DFT results

## In₇As₃Sb₄ (R3m, no. 160), substitutional Sn impurity at the Sb site (site 4 of 4), 25% Sn
r²SCAN results
cell parameter a: 4.468 Å
c-axis lattice parameter: 78.38 Å
average distance from the dopant site to its 4 nearest neighbors: 2.844 Å
relative change in volume per atom: -0.186 %

## Cd4HgZnTe6 (Cm)
r²SCAN results
cell parameter a: 17.02 Å
unit-cell edge length b: 4.576 Å
c-axis lattice parameter: 10.93 Å

## Zn₂Cd₄S₃Te₃ (P1, no. 1), substitutional Bi impurity at the Cd site (site 3 of 4), 1 in 8
GGA-PBEsol results
cell parameter a: 4.289 Å
unit-cell edge length b: 7.510 Å
c-axis lattice parameter: 11.07 Å
average distance from the dopant site to its 4 nearest neighbors: 2.825 Å
relative change in volume per atom: 1.834 %

## ZnRh₃La₂P₄ (P-4m2, no. 115), substitutional Li impurity at the Zn site, 1 in 4
r²SCAN results
cell parameter a: 4.231 Å
c-axis lattice parameter: 9.636 Å
average distance from the dopant site to its 4 nearest neighbors: 2.516 Å
relative change in volume per atom: -0.029 %

## Hg₄BeSe₃Te₂ (Imm2, no. 44)
r²SCAN results
cell parameter a: 4.287 Å
unit-cell edge length b: 4.327 Å
c-axis lattice parameter: 31.41 Å
crystallographic density D_x: 7.429 g/cm3
mean nearest-neighbor separation: 2.628 Å
average distance between Te and its 4 nearest neighbours: 2.733 Å

## Sn₄Ge₂S₃Te₃ (Pm, no. 6), substitutional Bi impurity at the Te site (next to 6 Sn), 1 in 6
r²SCAN results
cell parameter a: 7.163 Å
unit-cell edge length b: 4.146 Å
c-axis lattice parameter: 11.24 Å
average distance from the dopant site to its 6 nearest neighbors: 3.129 Å
relative change in volume per atom: -0.535 %

## Ti₂Zr₅N₇ (I4/mmm, no. 139)
r²SCAN results
cell parameter a: 3.190 Å
c-axis lattice parameter: 31.46 Å

## PtRh₂ (P-3m1, no. 164)
r²SCAN results
cell parameter a: 2.723 Å
c-axis lattice parameter: 6.663 Å
crystallographic density D_x: 15.56 g/cm3
mean nearest-neighbor separation: 2.671 Å
separation of the closest pair of atoms: 2.645 Å

## dicobalt boride (I4/mcm, no. 140), substitutional As impurity at the Co site, 1 in 16
r²SCAN results
cell parameter a: 4.991 Å
c-axis lattice parameter: 4.204 Å
average distance from the dopant site to its 15 nearest neighbors: 2.496 Å
relative change in volume per atom: 1.407 %

## Ga₂AgS₃I (Cm, no. 8)
HSE results
cell parameter a: 12.91 Å
unit-cell edge length b: 3.757 Å
c-axis lattice parameter: 7.334 Å

## PtIr₃ (C2/m, no. 12), substitutional Ni impurity at the Pt site, 1 in 9
r²SCAN results
cell parameter a: 4.730 Å
unit-cell edge length b: 2.731 Å
c-axis lattice parameter: 9.028 Å
average distance from the dopant site to its 12 nearest neighbors: 2.714 Å
relative change in volume per atom: -0.804 %

## rhombohedral elemental antimony
r²SCAN results
cell parameter a: 4.340 Å
c-axis lattice parameter: 11.62 Å
observed: a = 4.31, c = 11.279 Å (powder, 298 K)